Simulation summary

Cr<sub>2</sub>InB<sub>2</sub> [#65]
functional: rVV10
calculated band-gap energy: 0.00 eV

CaLaAg<sub>4</sub> [#44]
functional: DFT (PBEsol)
K<sub>0</sub>: 65 GPa

Ag<sub>2</sub>AlGaS<sub>3</sub>Te [#1]
functional: r2SCAN+D4
remark: doubtful: it includes the strain energy of another functional's geometry
formation energy per atom: -0.69 eV atom⁻¹

SiSn [P63mc], -1% biaxial strain in the (0001) plane
functional: MACE-MPA-0 (machine-learned potential)
lowest optical phonon frequency at Γ (imaginary shown as negative): 34.45 cm-1

Ga<sub>3</sub>VO<sub>7</sub> [#160]
functional: r2SCAN meta-GGA
calculated minimum vertical band gap: 3.740 eV

Cu3Sc3SiSe8 [P-4], -1.2% biaxial strain in the (001) plane
functional: r2SCANh
calculated minimum vertical band gap: 2.343 eV

CdS [#160], +2.25% equibiaxial strain in (0001), other strain components zero
functional: HSE06 hybrid DFT
remark: without LO-TO splitting
highest optical phonon frequency at Γ: 281 cm-1
experiment: CdS (F-43m): highest zone-centre phonon = 246 cm⁻¹ (film, 4.1 nm, 100 K, in situ resonant Raman)

TaRh [#123]
functional: RPA@r2SCAN
formation energy per atom: -0.47 eV atom⁻¹